Formula & Symmetry & System & Theory & Result & expt. \\
\hline
Gd5Pd3Ni6As7 & P-6 & - & PBE+U & unit-cell parameter a 10.06 Å; lattice parameter c 4.193 Å & - \\
Hf2RuNi & P4/mmm & - & PBE & unit-cell parameter a 3.203 Å; lattice parameter c 6.461 Å; mass density 12.95 g cm⁻³; average nearest-neighbor distance 2.775 Å & - \\
Ru3Sb4 & C2/m & +1.5% uniaxial strain along [010] & PBEsol & unit-cell parameter a 12.42 Å; b-axis lattice constant 4.163 Å; lattice parameter c 5.486 Å; mass density 9.568 g cm⁻³; average nearest-neighbor distance 2.637 Å; shortest center-to-vertex distance in the Sb coordination polyhedron 2.587 Å & - \\
Au2BiAsO8 & C2 & +3% uniaxial strain along [100] & PBE & unit-cell parameter a 8.720 Å; b-axis lattice constant 7.064 Å; lattice parameter c 6.723 Å; mass density 6.481 g cm⁻³; average nearest-neighbor distance 1.924 Å; shortest center-to-vertex distance in the As coordination polyhedron 1.790 Å & - \\
BaPbZr2O6 & Amm2 & - & LDA & unit-cell parameter a 8.252 Å; b-axis lattice constant 5.837 Å; lattice parameter c 5.906 Å; mass density 7.272 g cm⁻³; average nearest-neighbor distance 2.145 Å; minimum pair distance r_min around Pb sites 2.330 Å & - \\
ScCuOTe & Pmm2 & - & PBEsol & unit-cell parameter a 3.856 Å; b-axis lattice constant 4.070 Å; lattice parameter c 4.510 Å; mass density 5.915 g cm⁻³; average nearest-neighbor distance 2.180 Å & - \\
zinc sulfide & P6_3mc & - & r2SCAN & unit-cell parameter a 3.811 Å; lattice parameter c 49.79 Å; mass density 4.135 g cm⁻³; average nearest-neighbor distance 2.333 Å; minimum pair distance r_min around Zn sites 2.333 Å & a = 3.82, c = 50.08 Å (16-layer polytype, diffraction); ZnS (phase not stated): density = 4.1 g/cm³ (Ag-activated scintillator) \\
SnSiO4 & P2 & +2.4% biaxial strain in the (100) plane & PBEsol & unit-cell parameter a 5.663 Å; b-axis lattice constant 5.396 Å; lattice parameter c 8.600 Å; mass density 4.044 g cm⁻³; average nearest-neighbor distance 1.722 Å; shortest center-to-vertex distance in the Si coordination polyhedron 1.628 Å & - \\
FeCo3Ni & Cm & - & PBEsol & unit-cell parameter a 8.135 Å; b-axis lattice constant 2.453 Å; lattice parameter c 6.040 Å; mass density 9.184 g cm⁻³; average nearest-neighbor distance 2.443 Å; interaxial angle β in the conventional cell 119.1 degrees & - \\
PbSnO2Se & I4mm & at 6 GPa & PBEsol & unit-cell parameter a 3.665 Å; lattice parameter c 12.04 Å; mass density 8.969 g cm⁻³; average nearest-neighbor distance 2.349 Å; shortest center-to-vertex distance in the Sn coordination polyhedron 2.122 Å; maximum first-shell Sn–neighbour separation r_max 2.122 Å & - \\
Li2In & Cmcm & - & PBE & unit-cell parameter a 4.732 Å; b-axis lattice constant 10.08 Å; lattice parameter c 4.724 Å; mass density 3.793 g cm⁻³; average nearest-neighbor distance 2.829 Å & - \\
NbW2Mo2Si10 & Fmmm & +0.8% biaxial strain in the (100) plane & PBEsol & unit-cell parameter a 4.528 Å; b-axis lattice constant 7.950 Å; lattice parameter c 22.86 Å; mass density 7.532 g cm⁻³; average nearest-neighbor distance 2.618 Å; shortest center-to-vertex distance in the Mo coordination polyhedron 2.617 Å & - \\
Na3CoP2O8 & C2/c & - & PBE+U & unit-cell parameter a 9.138 Å; b-axis lattice constant 5.113 Å; lattice parameter c 13.96 Å; interaxial angle β in the conventional cell 93.10 degrees & - \\
YScGaN3 & P3m1 & - & PBE & unit-cell parameter a 3.268 Å; lattice parameter c 7.778 Å; mass density 5.670 g cm⁻³; average nearest-neighbor distance 2.265 Å; shortest center-to-vertex distance in the Y coordination polyhedron 2.368 Å; maximum first-shell Y–neighbour separation r_max 2.368 Å & - \\
Ta2Nb3VN6 & P3m1 & P3m1 order with 10% unlike pairs & r2SCAN & unit-cell parameter a 2.921 Å; lattice parameter c 17.05 Å; mass density 10.22 g cm⁻³; average nearest-neighbor distance 2.196 Å & - \\
Ru5Pt3 & Pmm2 & -1% uniaxial strain along [100] & PBE & unit-cell parameter a 2.727 Å; b-axis lattice constant 4.399 Å; lattice parameter c 9.610 Å; mass density 15.71 g cm⁻³; average nearest-neighbor distance 2.692 Å; shortest center-to-vertex distance in the Pt coordination polyhedron 2.692 Å & - \\
VP2O7 & P2_1/c & - & PBEsol & unit-cell parameter a 8.675 Å; b-axis lattice constant 5.133 Å; lattice parameter c 13.13 Å; mass density 2.852 g cm⁻³; average nearest-neighbor distance 1.563 Å; interaxial angle β in the conventional cell 116.4 degrees & - \\
TiTaNbCo9 & Amm2 & - & PBE & unit-cell parameter a 3.630 Å; b-axis lattice constant 5.135 Å; lattice parameter c 15.41 Å; mass density 9.854 g cm⁻³; average nearest-neighbor distance 2.548 Å; shortest center-to-vertex distance in the Ti coordination polyhedron 2.548 Å & - \\
GeHfO3 & Amm2 & at 9 GPa & PBE & unit-cell parameter a 3.955 Å; b-axis lattice constant 5.752 Å; lattice parameter c 5.889 Å; mass density 7.415 g cm⁻³; average nearest-neighbor distance 1.954 Å; shortest center-to-vertex distance in the O coordination polyhedron 1.913 Å & - \\
LaSi2NbO8 & I-4m2 & +1.5% biaxial strain in the (001) plane & PBE & unit-cell parameter a 7.050 Å; lattice parameter c 5.984 Å; mass density 4.645 g cm⁻³; average nearest-neighbor distance 1.761 Å; shortest center-to-vertex distance in the La coordination polyhedron 2.388 Å; maximum first-shell La–neighbour separation r_max 2.459 Å & - \\
HfTiSi2O8 & Pmmm & -3% biaxial strain in the (010) plane & r2SCAN & unit-cell parameter a 2.800 Å; b-axis lattice constant 6.382 Å; lattice parameter c 6.211 Å; mass density 6.142 g cm⁻³; average nearest-neighbor distance 1.818 Å; shortest center-to-vertex distance in the Ti coordination polyhedron 1.829 Å & - \\
BaFeRhSi9 & C2/c & - & PBE & unit-cell parameter a 6.257 Å; b-axis lattice constant 20.92 Å; lattice parameter c 6.203 Å; interaxial angle β in the conventional cell 90.90 degrees & - \\
WReO6 & P4/mmm & -3% biaxial strain in the (110) plane & PBE & unit-cell parameter a 3.803 Å; lattice parameter c 7.402 Å; mass density 7.239 g cm⁻³; average nearest-neighbor distance 1.872 Å; shortest center-to-vertex distance in the W coordination polyhedron 1.868 Å; maximum first-shell W–neighbour separation r_max 1.902 Å & - \\
Ga3AlN4 & P3m1 & - & PBE & unit-cell parameter a 3.195 Å; lattice parameter c 10.39 Å; mass density 5.282 g cm⁻³; average nearest-neighbor distance 1.942 Å; shortest center-to-vertex distance in the N coordination polyhedron 1.906 Å; maximum first-shell N–neighbour separation r_max 1.983 Å & - \\